{"compound": "K2S3", "space_group": "Cmc21", "system": "(100) surface, 3.6 Å film", "method": "PBE0@PBE", "conduction band minimum below the vacuum level [eV]": 2.27}
{"compound": "lead telluride (PbTe)", "space_group": "P6_3/mmc, No. 194", "system": "(010) surface plane, 15.5 Å film", "method": "PBEsol", "conduction band minimum below the vacuum level [eV]": 4.35, "observed": "PbTe (Fm-3m): electron affinity = 4.6 eV (photoemission)"}
{"compound": "baddeleyite-type hafnia(001) slab", "system": "10.4 Å film", "method": "HSEsol", "remark": "doubtful: the cells may differ in a second way, such as a distortion that only some of them made, so their differences needn't come from the stated change", "conduction band minimum below the vacuum level [eV]": 3.02, "observed": "HfO2 (phase not stated): electron affinity = 2.7 eV"}
{"compound": "alpha-cristobalite-like CO2", "space_group": "P41212", "system": "(100) surface, 6.0 Å film", "method": "LDA", "conduction band minimum below the vacuum level [eV]": 4.29}
{"compound": "ordered In0.5Al0.5N(11-20) slab", "space_group": "P3m1, No. 156", "system": "6.7 Å film", "method": "LDA", "conduction band minimum below the vacuum level [eV]": 4.48}
{"compound": "MgTe", "system": "(10-10) film, about 7 Å thick, with Se for the outermost Te", "method": "PBE+D3(BJ)", "conduction band minimum below the vacuum level [eV]": 4.20}
{"compound": "SnSb2Se2Te2", "space_group": "R3m, No. 160", "system": "2D slab, 1 layer", "method": "HSE06", "remark": "doubtful", "conduction band minimum below the vacuum level [eV]": 4.65}
{"compound": "tantala (Ta2O5)", "space_group": "Pmmn, No. 59", "system": "(010) surface plane, 6.5 Å film", "method": "vdW-DF-C09", "conduction band minimum below the vacuum level [eV]": 3.65, "observed": "Ta2O5 (phase not stated): electron affinity = 3.3 eV"}
{"compound": "theta-aluminum oxide(001) slab", "system": "21.9 Å film", "method": "PBEsol", "conduction band minimum below the vacuum level [eV]": 3.74, "observed": "Al2O3 (phase not stated): electron affinity = 1.92 eV"}
{"compound": "ordered PbS0.5Se0.5(110) slab", "space_group": "P4/mmm, No. 123", "system": "9.0 Å film", "method": "PBEsol", "conduction band minimum below the vacuum level [eV]": 3.77}
{"compound": "YSc2AlN4(11-20) slab", "space_group": "R3m, No. 160", "system": "6.3 Å film", "method": "LDA", "conduction band minimum below the vacuum level [eV]": 2.58}
{"compound": "ordered AlP0.5As0.5(11-20) slab", "space_group": "P3m1, No. 156", "system": "7.9 Å film", "method": "PBE", "conduction band minimum below the vacuum level [eV]": 3.83}